With DFT-r2SCAN, we obtain for AlRe3 (#225) an energy of formation of -0.06 eV/atom.
Calculations on BiRbP2O7 (#8) with DFT-r2SCAN yield a volume of 16.3 Å³/atom.
With PBEsol+DMFT at 600 K, we obtain for RuFeO3F2 (#2) (double counting: following, kelvin: 600) a magnetic ions' share of the states at the poorer edge of that gap of 49 %.
When Fe3O4 (Fd-3m) is measured, the ordered moment is 3.6 μB (single crystal, for Fe, 298 K, B (octahedral) site, possibly 1.2% Ti, room temperature uncertain). When Fe3O4 (inverse spinel, Fd-3m) is measured, the saturation magnetisation is 0.603 T (saturation). With r2SCAN+U, we obtain for Fe3O4 (#10) a largest atomic moment of 3.98 μB, a magnetisation of 0.00 T and a lead of parallel spins over the best other order of -78 meV per magnetic atom.
Calculations on ZnOHF (#156) (compare: structure) with LDA against the same structure yield an energy in LDA above the lower structure in its try's report of 53 meV per atom.
With DFT-r2SCAN, we obtain for CdY (#63) a largest atomic moment of 0.17 μB, a magnetisation of 0.08 T, a size of the spin polarisation at Fermi level of 35 % and a lead of parallel spins over the best other order of 18 meV per magnetic atom.
Calculations on PbHfO3 (R3c) (gap: HSE06, wavelength: 589, thickness: 500) with an independent-particle absorption spectrum (r2SCAN, shifted to HSE06's gap) yield a calculated height of the onset of absorption above the band gap of 0.00 eV, a spread of the onset of absorption between polarisations of 0.00 eV, an absorption coefficient at 589 nm of 0.00 per μm, a limiting solar efficiency of a film 500 nm thick of 0.0 %, a refractive index at 589 nm of 2.36 and a birefringence at 589 nm of 0.022.
In the lab, BaSi2O2N2 (Pbcn) shows a volume of 13.27 Å³/atom (diffraction). With DFT-PBE, we obtain for BaSi2O2N2 (#36) a volume of 13.6 Å³/atom.